CuPt-ordered Ga0.5Al0.5As, at 0.5 gigapascals
functional: SevenNet-l3i5 (machine-learned potential)
cell volume per atom: 23.5 Å3/atom

monoclinic ordered Hf0.5Zr0.25Ti0.25O2 [Cm, no. 8], at 2 gigapascals
functional: PET-OMat-S (machine-learned potential)
cell volume per atom: 13.5 Å3/atom

trigonal ordered In0.25Ga0.75Se0.75S0.25 [P3m1, no. 156], -0.8% equibiaxial strain in (0001)
functional: PBE+D3(BJ)
cell volume per atom: 24.4 Å3/atom

tetragonal Sr3SnTi2O9 [P4/mmm, no. 123]
functional: PBE
cell volume per atom: 12.8 Å3/atom

rhombohedral ordered PbS0.75Se0.125Te0.125 [R-3m, no. 166], -1.5% uniaxial deformation along [0001]
functional: PBE
cell volume per atom: 28.3 Å3/atom

monoclinic Mg3GeO4 [C2/m, no. 12]
functional: rev-vdW-DF2
cell volume per atom: 12.2 Å3/atom

tetragonal PbTi2SnO6 [P4/mmm, no. 123], at 6 gigapascals
functional: PBEsol
cell volume per atom: 11.6 Å3/atom

monoclinic SrCrAlO4 [C2, no. 5]
functional: PBE+U
cell volume per atom: 15.1 Å3/atom

orthorhombic ordered PbHf0.5Ti0.5O3 [Pmm2, no. 25], -0.5% equibiaxial strain in (001)
functional: PET-MAD-S 1.6 (machine-learned potential)
cell volume per atom: 13.5 Å3/atom

rhombohedral V2RuCoSi2 [R-3m, no. 166]
functional: PBEsol
cell volume per atom: 14.2 Å3/atom

Ge5Si9 [R3m]
functional: MACE-MPA-0 (machine-learned potential)
cell volume per atom: 21.4 Å3/atom

monoclinic CoNi2Cu [P2/m, no. 10], -0.8% uniaxial deformation along [010]
functional: EAM (force field)
cell volume per atom: 11.1 Å3/atom

cubic PbClI [F-43m, no. 216]
functional: PBE
cell volume per atom: 35.8 Å3/atom

TaNbC2 [R-3m]
functional: LDA
cell volume per atom: 10.8 Å3/atom

orthorhombic TaVCSn [Pmm2, no. 25], at 10 gigapascals
functional: PBE
cell volume per atom: 16.2 Å3/atom

NbTaAl10 [R-3]
functional: PET-OMAD-S (machine-learned potential)
cell volume per atom: 15.9 Å3/atom

hexagonal InB2N3 [P-6m2, no. 187]
functional: rev-vdW-DF2
cell volume per atom: 12.7 Å3/atom

trigonal ordered Hg0.5Cd0.5Se [P3m1, no. 156]
functional: MS2
cell volume per atom: 29.0 Å3/atom

layered perovskite Na2La2Ti3O10
functional: r2SCAN+D3(BJ)
cell volume per atom: 12.3 Å3/atom
lab value: volume 12.36 Å³/atom (diffraction)

hexagonal BaLa3As3S [P-6m2, no. 187]
functional: PBEsol
cell volume per atom: 33.8 Å3/atom

trigonal Ti3Mo3Al2C4 [P3m1, no. 156], at 5 gigapascals
functional: r2SCAN
cell volume per atom: 12.1 Å3/atom

orthorhombic MoGe2 (molybdenum digermanide) [Pnma, no. 62]
functional: PBEsol
cell volume per atom: 15.5 Å3/atom
lab value: volume 15.65 Å³/atom (diffraction)

TaWC2 [P4/mmm]
functional: r2SCAN
cell volume per atom: 10.7 Å3/atom

cubic HfNi4Sn [F-43m, no. 216], -2% equibiaxial strain in (001)
functional: PBEsol
cell volume per atom: 12.9 Å3/atom